Calculated properties

Formula; Symmetry; experiment; Functional; Volume [Å³ per atom]
lithium orthothiosilicate (Li4SiS4); P4_2/nmc; -; DFT (r2SCAN); 19
Au3 In5 Sb1; Imm2; -; DFT (r2SCAN); 24
O7 Pb1 Ti3; P2_1/m; -; DFT (r2SCAN); 12
K1 Na1 Sn1 Sr1; F-43m; -; DFT (r2SCAN); 33
Cu2Sb-type manganese aluminum germanide; -; volume 15.15 Å³/atom (diffraction); DFT (PBEsol); 14
potassium hexafluorocobaltate(III) (K3CoF6); P2_1/c; -; r²SCAN+U; 16
Ca5 Si3; I4/mcm; volume 27.13 Å³/atom (diffraction); DFT (r2SCAN); 27
Li1 S2 Y1; R-3m; -; r²SCAN+rVV10; 20
Fe1 P1 Pd4; Cmcm; -; DFT (r2SCAN); 15
Mg4NiS5; R-3m; -; r²SCAN+rVV10; 17
K2MnF6; Fm-3m; -; DFT (PBE); 16
MnRhSn; P4/nmm; -; DFT (r2SCAN); 18
YScSe3; Pnma; -; DFT (r2SCAN); 24
galena (lead(II) sulfide); Fm-3m; volume 26.06 Å³/atom (250 K, diffraction); HSEsol; 26
LiBa2NiO4; I-4; -; r²SCAN+U; 15
Ag2 Br4 Co1; I-42m; -; r²SCAN+U+rVV10; 29